First-principles data

PrVOSe2 [C2/m], -1.5% biaxial strain in the (001) plane by PBEsol => volume 17.4 Å³/atom
orthorhombic Au6 Mn5 [Immm] by SevenNet-l3i5 (machine-learned potential) => volume 18.2 Å³/atom
monoclinic Cd1 Sn5 Te6 [C2/m], (001) in-plane biaxial strain of +3% by PBEsol => volume 31.1 Å³/atom
Pt2S2SeTe [P21/m], at 2 GPa by r2SCAN+D3(BJ) => volume 19.8 Å³/atom
B2 TiRu by r2SCAN => volume 14.4 Å³/atom [experimental value: volume 14.42 Å³/atom (diffraction)]
tetragonal Fe1 Sn1 Te4 Tl2 [I-42m] by MACE-MPA-0 (machine-learned potential) => volume 33.8 Å³/atom
orthorhombic Cu2 Ga1 Ni3 [Cmmm], under uniaxial strain of +1% in the [001] direction by r2SCAN => volume 11.2 Å³/atom
trigonal Hg6 S1 Se1 Te4 [P3m1] by PBEsol => volume 32.1 Å³/atom
Co4NiCu5 [Cm] by EAM (force field) => volume 11.5 Å³/atom
orthorhombic Cd2 La1 Rh1 [Cmcm] by r2SCAN => volume 22.7 Å³/atom
Ta3Ti3WIr5 [Cmm2] by r2SCAN => volume 15.5 Å³/atom
cubic Co1 Cr1 Ga1 Ru1 [F-43m] by MACE-MPA-0 (machine-learned potential) => volume 12.7 Å³/atom
wurtzite CdS, initial structure: wurtzite by LDA => volume 23.7 Å³/atom [experimental value: volume 25.12 Å³/atom (diffraction)]
trigonal Au3 Cu1 Ni2 Sn6 [P-31m], (0001) in-plane biaxial strain of +0.5% by r2SCAN => volume 20.0 Å³/atom
orthorhombic Mo14 Nb1 Ti1 [Cmmm] by PBEsol => volume 15.5 Å³/atom
tetragonal Be1 Mg1 S4 Zn2 [I-42m] by MACE-MPA-0 (machine-learned potential) => volume 19.2 Å³/atom